First-principles data

formula  space group  case  experiment  functional  remark  result
monoclinic AgScCa<sub>2</sub>S<sub>4</sub>  P2/m  +2.4% uniaxial strain along [100]  -  HSE  doubtful  electron effective mass 0.56 m_e
cubic SnTl<sub>2</sub>Cl<sub>6</sub>  Fm-3m  +0.75% biaxial strain in the (001) plane  -  LDA  -  electron effective mass 0.36 m_e
6R-TaSe2  R3m  -0.5% uniaxial strain along [11-20]  unstrained TaSe2 (P63/mmc): volume 21.75 Å³/atom (diffraction)  HSE06+D3(BJ)  -  volume 20.1 Å³/atom
rock-salt InN  Fm-3m  on the lattice of HfN  -  rev-vdW-DF2  -  shear modulus (Hill average) 144.7 GPa; Young's modulus (Hill average) 373.7 GPa; elastic constant C11 516.5 GPa; elastic constant C12 190.4 GPa; elastic constant C44 133.6 GPa